First-principles data

* K6Cu2IBr3 (space group C2): GGA-PBEsol compression modulus 12 GPa
* V2W2C3 (space group Imm2): PET-OMat-S (machine-learned potential) compression modulus 282 GPa
* CuGa3P2Se2 (space group P-4m2): MACE-MPA-0 (machine-learned potential) compression modulus 68 GPa
* BaS2O6 (space group R3): HSE06+D3(BJ) compression modulus 9 GPa
* HfRuSn (space group F-43m): HSE compression modulus 146 GPa
* GaAl3SbAs3 (space group R3m): GGA-PBEsol compression modulus 66 GPa
* ZrPdSn (space group P63mc): PET-OMAD-S (machine-learned potential) compression modulus 113 GPa
* YAg (space group Pm-3m): GGA-PBEsol compression modulus 76 GPa [expt.: bulk modulus 70.1 GPa (single crystal, from measured single-crystal elastic constants)]
* MgZnO2 (space group P-4m2): PET-OMAD-S (machine-learned potential) compression modulus 129 GPa
* Sc2AsO (space group R-3m): GGA-PBEsol compression modulus 123 GPa
* NaAgC2 (space group P4/mmm): GGA-PBEsol compression modulus 42 GPa
* MnSn4 (space group Im-3m): MACE-MPA-0 (machine-learned potential) compression modulus 44 GPa
* CaYB2O6 (space group R-3): MACE-MPA-0 (machine-learned potential) compression modulus 88 GPa
* Ti6Li2ZnSn3 (space group C2/m): GGA-PBEsol compression modulus 100 GPa
* Sr2CaSnTe2Se2 (space group P2/m): PET-MAD-S 1.6 (machine-learned potential) compression modulus 42 GPa
* CaIn2PbI6 (space group R3): PET-OMat-S (machine-learned potential) compression modulus 15 GPa
* Lu3Pd6AgAu2 (space group C2/m): PET-OMat-S (machine-learned potential) compression modulus 129 GPa
* Mg3Cd3Se5Te (space group P3m1): vdW-DF2 compression modulus 38 GPa
* Ba2Ag (space group I4/mmm): GGA-PBEsol compression modulus 17 GPa
* IrPt2Cu (space group Pmmm): GGA-PBEsol compression modulus 278 GPa
* Fr2K2BrCl3 (space group Pm): GGA-PBEsol compression modulus 15 GPa
* YSc2Ga2N5 (space group R-3m): PET-OMAD-S (machine-learned potential) compression modulus 192 GPa
* Mg2PdAg (space group Fm-3m): GGA-PBEsol compression modulus 88 GPa
* rock-salt BaO (space group Fm-3m): PET-OMAD-S (machine-learned potential) compression modulus 73 GPa [expt.: bulk modulus 66.2 GPa (halite, 298 K, isothermal, K' fixed at 5.7)]
* Ga5AlN6 (space group C222): GGA-PBEsol compression modulus 190 GPa
* SrCaCu2 (space group Amm2): GGA-PBEsol compression modulus 35 GPa
* Pt2CuAl5 (space group Pm): MACE-MPA-0 (machine-learned potential) (remark: doubtful: it relaxed to a cell whose proportions differ from the given one's by over 8%) compression modulus 135 GPa
* ScCoAl5 (space group P4/mmm): GGA-PBEsol compression modulus 106 GPa
* LaRuGeN (space group P4/nmm): PET-OMat-S (machine-learned potential) compression modulus 131 GPa
* BeCd2Se3 (space group P3m1): GGA-PBEsol compression modulus 56 GPa
* Ba2AgCuS4 (space group P4/mmm): PET-OMAD-S (machine-learned potential) compression modulus 55 GPa
* NaLi3TiS4 (space group P-43m): GGA-PBEsol compression modulus 24 GPa